Calculated properties

Compound	Symmetry	Theory	Formation energy from the elements [eV per atom]	observed
Ca5Si2Sb	I4/mcm	r²SCAN	-0.81	-
Cu3AsO6	C2/c	r²SCAN	-0.86	-
Rh-V-Sn compound Rh2VSn	I4/mmm	r2SCAN0	-0.93	-
potassium sodium bismuth chloride KNaBiCl6	P312	r2SCAN+rVV10	-1.51	-
NiCo3Cr8S16	Pmm2	r²SCAN	-0.93	-
Ho-Mg compound HoMg	Pm-3m	r²SCAN	-0.08	-
SbAs	R3m	GGA-PBEsol	-0.01	-
strontium protactinium nitride Sr4PaN4	C2/m	r2SCAN+rVV10	-1.24	-
Ti3GeC2	P63/mmc	r2SCAN0	-0.98	-
magnesium cobalt iron oxide MgCoFeO4	P4122	r2SCAN+U	-1.91	-
cubic Laves phase V2Zr	-	r2SCANh	-0.02	-
Rb2KHg3F12	P-1	r²SCAN	-1.91	-
rubidium lithium bismuth fluoride RbLiBiF6	P-31c	r²SCAN	-2.61	-
La2Nb2Ge2N	I4/mmm	r²SCAN	-0.96	-
Cu2Sb (dicopper antimonide)	P4/nmm	vdW-DF-cx	0.01	formation enthalpy = -12 kJ/mol (thermochemical compilation)
cesium plutonium oxide CsPu2O6	P-1	r²SCAN	-2.75	-
inverse spinel copper ferrite	Imma	r2SCAN+U	-1.42	CuFe2O4 (tetragonal, I41/amd): formation enthalpy = -969 kJ/mol, or -1.435 eV/atom (298 K)
Pu2Ba3O5S2	Cmcm	r²SCAN	-3.04	-
δ-vanadium nitride	-	r2SCAN0	-1.62	formation enthalpy = -217.1 kJ/mol (combustion calorimetry)
C13H9N4S3	P-1	r2SCAN+rVV10	0.09	-
lanthanum tantalum nitride LaTaN3	C2/m	r²SCAN	-1.30	-
SbSeI (antimony selenoiodide)	Pnma	revTPSS	-0.35	formation enthalpy = -22.3 kcal/mol, or -0.322 eV/atom (vapour pressure measurement)
NiPd5	Cmmm	r²SCAN	0.00	-
CdSb (cadmium antimonide)	Pbca	optB86b-vdW	-0.02	formation enthalpy = -14.4 kJ/mol (298 K)
calcium bismuth fluoride CaBiF6	R-3	r²SCAN	-2.91	-
A15 V3Ge	-	PBE0	-0.46	formation enthalpy = -141.2 kJ/mol (cubic, 298 K)
sodium cadmium protactinium sulfide Na2CdPaS4	P2/m	r²SCAN	-1.48	-
RbKBiF6	P-31c	r²SCAN	-2.60	-
chromium vanadium oxide CrV2O6	P-1	r2SCAN+U	-2.35	-
D022 Pt3V	I4/mmm	PBE0	-0.59	formation enthalpy = -110 kJ/mol (direct synthesis calorimetry at 1473 K)
Li3Co2Fe2O8	P-1	r2SCAN+U	-1.65	-
A15 V3Si	Pm-3n	HSEsol	-0.58	formation enthalpy = -36 kcal/mol (298 K)